First-principles data

Q: What does LDA give for L10 NiPt (space group P4/mmm, no. 123)?
A: The average DOS within approximately ±0.4 eV of the Fermi level is 1.546 states/eV per atom, the spin polarization near the Fermi level is -39.37 % and the maximum local spin moment is 0.724 Bohr magnetons.
Experimentally, Ni0.5Pt0.5 (alloy, Fm-3m) has an ordered moment of 0.28 μB (for Ni, magnetic diffuse neutron scattering).

Q: What does MACE-MPA-0 (machine-learned potential) give for the neutral Si_{C} defect (next to 1 Hf and 3 Si) in hexagonal HfSiC2 (space group P63mc, no. 186) (32-atom supercell, elemental reference states) (remark: doubtful: it relaxed to a cell whose proportions differ from the given one's by over 8%)?
A: The defect formation energy is 0.6 eV.

Q: What does GGA-PBEsol give for a thin film exposing the (110) face of boron nitride (~9 Å thick, outermost B replaced by In)?
A: The average DOS within approximately ±0.2 eV of the Fermi level is 0.237 states/eV per atom.

Task: estimate the mBJ result for the Ge_{As} defect in tetragonal niobium oxide arsenate (space group P4/nmm, no. 129) (1 out of 4).
Answer: calculated largest E_g near the Fermi energy 4.233 eV and calculated E_LUMO − E_HOMO 0.000 eV

Task: estimate the EAM (force field) result for the (311) surface of Cu (space group Fm-3m) (14.0 Å film).
Answer: E_surf 1.4 J m-2
In experiments on Cu (Fm-3m), the mean surface energy is 1.72 J/m² (at melting point).

Q: What does HSE06@PBE give for a freestanding sheet of monoclinic SnPtS4 (space group P2/m, no. 10) (2 ML)?
A: The CBM depth below vacuum is 4.6 eV.

Task: estimate the GGA-PBE result for trigonal TiWN (space group P3m1, no. 156).
Answer: enthalpy of formation -0.8 eV per atom

Q: What does GGA-PBE give for the (11-20) surface of InGaPAs (space group R3m) (6.2 Å film)?
A: The E_surf is 0.6 J m-2.

Task: estimate the LDA result for a freestanding sheet of trigonal In2SeS (space group P3m1, no. 156) (4 ML) (remark: doubtful).
Answer: CBM depth below vacuum 5.5 eV

Q: What does r2SCAN+rVV10 give for tetragonal LaFeSi (space group P4/nmm, no. 129)?
A: The average DOS within approximately ±0.2 eV of the Fermi level is 0.890 states/eV per atom.

Q: What does GGA-PBE give for the (10-10) surface of PtTe2 (space group P-3m1) (7.0 Å film)?
A: The WF is 4.9 eV.
As measured, PtTe2 (1T, P-3m1) has a work function of 4.65 eV (single crystal, (001) face, ultraviolet photoelectron spectroscopy).

Q: What does GGA-PBEsol give for the tetragonal MnAu4(110) surface (space group I4/m, no. 87) (13.7 Å thin film)?
A: The WF is 5.0 eV.

Task: estimate the GGA-PBE result for the (100) surface of SnGeO4 (space group P-421m) (9.3 Å film).
Answer: calculated electronic band gap 1.4 eV

Q: What does GGA-PBEsol give for corundum-type In2O3 (space group R-3c)?
A: The cell parameter a is 5.518 Å, the c-axis length is 14.54 Å, the ρ_calc is 7.213 g/cm³, the average nearest-neighbour interatomic distance is 2.132 Å and the mean In–neighbor distance (6 nearest neighbors) is 2.196 Å.
When it is measured, a = 5.487, c = 14.51 Å (α, corundum) and the density is 7.3115 g/cm³ (α, corundum).

Q: What does GGA-PBE give for orthorhombic Mg2Zn2SiGeO8 (space group Imm2, no. 44)?
A: The hole effective mass m_h* harmonically averaged over directions is 1.209 m_e, the polycrystalline shear modulus in the Voigt-Reuss-Hill approximation is 84.08 GPa, the VRH Young's modulus is 216.4 GPa, the ω_max(Γ) of the simulation cell is 757.2 cm^-1, the alloy formation enthalpy from the Imma parent compounds MgZnSiO4 and MgZnGeO4 is 4.296 meV atom⁻¹ and the Poisson's ratio (Hill) is 0.287.

Q: What does GGA-PBEsol give for the Sn_{In} defect in rhombohedral InGaS3 (space group R32, no. 155) (1 out of 6)?
A: The cell parameter a is 6.376 Å, the c-axis length is 17.17 Å, the mean dopant-site bond length (CN = 6) is 2.629 Å and the volumetric strain based on volume per atom is 0.891 %.